Computed values

- orthorhombic CoFe$_5$Ga$_2$Ti$_4$ (Amm2): SevenNet-0 (machine-learned potential) bulk modulus B 151 GPa
- BiSbTeSe2, sheet: revPBE+D3(BJ) (remark: doubtful: it includes the strain energy of another functional's geometry) E$_{mix}$ (reference: BiSbTe$_3$ and BiSbSe$_3$ sheets of the same type) 14.51 meV per atom
- LiMoO3 (R-3c): DFT (PBEsol) calculated energy band gap 0.00 eV
- NaLuO2 (I41/amd), (001) surface, 10.1 Å film: DFT (PBE) conduction band minimum below the vacuum level 1.42 eV
- zinc-blende GaP (F-43m), (110) surface, 5.8 Å film: r2SCAN meta-GGA IP 5.60 eV; vs expt.: ionisation energy 5.98 eV (single crystal, (110) face, 1x1 surface)
- L12 LaPb$_3$ (Pm$\bar{3}$m), (111) surface plane, slab thickness = 5.7 Å: DFT (PBE) calculated energy band gap 0.00 eV; vs expt.: bulk LaPb3 (Pm-3m): band gap 0 eV (a metal, no gap)
- Pt2Si (I4/mmm): DFT (PBEsol) D(E) averaged from about 0.4 eV below to about 0.4 eV above E$_F$ 0.278 states/eV per atom
- orthorhombic CdMgSe$_5$Zn$_3$ (Imm2): PET-OMat-S (machine-learned potential) (remark: without LO-TO splitting) highest phonon wavenumber at q = 0 (without LO–TO splitting) 315 1/cm